Simulation summary

Within OFR2, Sn<sub>2</sub>PbBi<sub>2</sub> (#139) is found to have a density of states within about 0.2 eV of the Fermi level of 0.511 states/eV per atom.
Within HSE06 hybrid DFT, Lu<sub>3</sub>ScGe<sub>4</sub> (#8) (+1% isotropic strain within the (010) plane) (remark: doubtful: the average over energy may be far from the value at the Fermi level itself, and can even change the other way) is found to have a density of states within about 0.2 eV of the Fermi level of 0.367 states/eV per atom.
Within DFT-LDA, AgSnAs (#5) (same cell size and shape as AuSnAs) is found to have a density of states within about 0.2 eV of the Fermi level of 0.152 states/eV per atom.
Within DFT-LDA, PtCuSn<sub>6</sub> (#148) is found to have a density of states within about 0.2 eV of the Fermi level of 0.421 states/eV per atom.
PdCu (R-3m) (at 9 GPa) was studied in DFT-LDA, where its density of states within about 0.2 eV of the Fermi level equals 0.427 states/eV per atom and its mean Fermi velocity equals 6.902 10⁵ m/s.
Within DFT (PBEsol), Sc4SeTe2 (R-3m) is found to have a density of states within about 0.2 eV of the Fermi level of 1.040 states/eV per atom.
Within optB88-vdW, PdHF<sub>6</sub> (#12) (+1.5% equibiaxial strain in (001), other strain components zero) (remark: doubtful: the average over energy may be far from the value at the Fermi level itself, and can even change the other way) is found to have a density of states within about 0.2 eV of the Fermi level of 0.784 states/eV per atom.
Ti<sub>2</sub>CrCoPt<sub>2</sub>Al<sub>2</sub> (#47) was studied in AM05, where its density of states within about 0.2 eV of the Fermi level equals 0.478 states/eV per atom, its spin polarisation near the Fermi level equals 6.92 % and its largest spin moment on one atom equals 0.531 μB.
As measured, UAu2Si2 (tetragonal ThCr2Si2 type, I4/mmm) has an ordered moment of 0.9 μB (single crystal, for U, 2 K, single-crystal neutron diffraction with bulk magnetization). UAu<sub>2</sub>Si<sub>2</sub> (#129) was studied in HSE06 hybrid DFT (remark: not the ground state), where its density of states within about 0.2 eV of the Fermi level equals 0.346 states/eV per atom, its spin polarisation near the Fermi level equals 37.93 % and its largest spin moment on one atom equals 2.265 μB.
TiMn<sub>2</sub>Te<sub>6</sub> (#12) was studied in DFT-LDA, where its density of states within about 0.2 eV of the Fermi level equals 0.602 states/eV per atom, its spin polarisation near the Fermi level equals -46.13 % and its largest spin moment on one atom equals 2.655 μB.
Within TASK, NbTi2Te6 (C2/m) is found to have a density of states within about 0.2 eV of the Fermi level of 0.533 states/eV per atom.
Within vdW-DF2, MoAg<sub>4</sub> (#87) is found to have a density of states within about 0.2 eV of the Fermi level of 0.628 states/eV per atom, a spin polarisation near the Fermi level of 16.53 % and a largest spin moment on one atom of 2.466 μB.
Ce2GaAl4Si (Amm2) was studied in LAK, where its density of states within about 0.2 eV of the Fermi level equals 1.141 states/eV per atom.
Within PBEsol+SOC, α-WC is found to have a density of states within about 0.2 eV of the Fermi level of 0.154 states/eV per atom.
Within WC, Cr<sub>2</sub>Ru<sub>3</sub>Al (#123) is found to have a density of states within about 0.2 eV of the Fermi level of 0.918 states/eV per atom, a spin polarisation near the Fermi level of 63.42 %, a largest spin moment on one atom of 1.395 μB, a magnetocrystalline anisotropy (positive for an easy axis) of 0.023 meV/atom, a magnetocrystalline anisotropy per volume (positive for an easy axis) of 0.284 MJ/m³ and an orbital moment of the most magnetic element of 0.019 μB.
Within DFT (PBEsol), Pb<sub>2</sub>Cd<sub>3</sub>SeTe<sub>4</sub> (#107) (pressure: 1.5 GPa) is found to have a density of states within about 0.2 eV of the Fermi level of 0.217 states/eV per atom.
CuSe (I4/m) was studied in SCAN, where its density of states within about 0.2 eV of the Fermi level equals 0.349 states/eV per atom.
Zr<sub>3</sub>GaN (#63) (-2% [001] uniaxial strain) was studied in AM05, where its density of states within about 0.2 eV of the Fermi level equals 0.618 states/eV per atom.
Within BLYP, MgTaAu<sub>6</sub> (#123) is found to have a density of states within about 0.2 eV of the Fermi level of 0.711 states/eV per atom.
CdI2-type ZrTe<sub>2</sub> (-0.8% [1-100] uniaxial strain) was studied in MN15-L, where its density of states within about 0.2 eV of the Fermi level equals 0.261 states/eV per atom and its mean Fermi velocity equals 4.300 10⁵ m/s.
Within DFT-LDA, TiIr4In3 (I4/mmm) is found to have a density of states within about 0.2 eV of the Fermi level of 0.355 states/eV per atom.
ScCrFe<sub>2</sub>C (#123) was studied in HSE06 hybrid DFT, where its density of states within about 0.2 eV of the Fermi level equals 0.325 states/eV per atom, its spin polarisation near the Fermi level equals -14.05 % and its largest spin moment on one atom equals 2.517 μB.
Within r2SCAN meta-GGA, AgAl<sub>2</sub>Te<sub>4</sub> (#111) is found to have a density of states within about 0.2 eV of the Fermi level of 0.476 states/eV per atom, a shear modulus (Hill average) of 12.32 GPa, a Young's modulus (Hill average) of 32.75 GPa, an elastic constant C11 of 47.19 GPa, an elastic constant C12 of 33.80 GPa and an elastic constant C13 of 20.70 GPa.
VRh<sub>2</sub>Ga (#139) was studied in r2SCAN meta-GGA, where its density of states within about 0.2 eV of the Fermi level equals 0.632 states/eV per atom, its mean Fermi velocity equals 3.350 10⁵ m/s, its spin polarisation near the Fermi level equals 47.01 % and its largest spin moment on one atom equals 0.858 μB.
Within vdW-DF3-opt1, TaRh (#129) is found to have a density of states within about 0.2 eV of the Fermi level of 0.858 states/eV per atom.
Within PBEsol+SOC, Fe<sub>2</sub>Pd<sub>3</sub>Ni<sub>3</sub> (#6) (+1.5% isotropic strain within the (001) plane) is found to have a density of states within about 0.2 eV of the Fermi level of 1.080 states/eV per atom, a largest spin moment on one atom of 2.784 μB and a largest orbital moment on one atom, in size of 0.066 μB.
NbIr<sub>2</sub> (#227) was studied in DFT-LDA, where its density of states within about 0.2 eV of the Fermi level equals 1.242 states/eV per atom.
Within rSCAN, HfTi3N2 (P4mm) is found to have a density of states within about 0.2 eV of the Fermi level of 0.467 states/eV per atom.
Within DFT (PBEsol), Ni<sub>3</sub>SbI<sub>3</sub> (#6) is found to have a density of states within about 0.2 eV of the Fermi level of 0.840 states/eV per atom.
Within OFR2, Ti<sub>4</sub>FeAu (#123) is found to have a density of states within about 0.2 eV of the Fermi level of 0.589 states/eV per atom.
CsCl-type CoSi (#221) (+1% [111] uniaxial strain) was studied in WC, where its density of states within about 0.2 eV of the Fermi level equals 0.899 states/eV per atom, its mean Fermi velocity equals 2.480 10⁵ m/s, its spin polarisation near the Fermi level equals -54.31 % and its largest spin moment on one atom equals 0.489 μB.
Co<sub>5</sub>Al<sub>4</sub> (#139) was studied in MS-B86bl, where its density of states within about 0.2 eV of the Fermi level equals 0.484 states/eV per atom, its spin polarisation near the Fermi level equals -20.24 % and its largest spin moment on one atom equals 1.423 μB.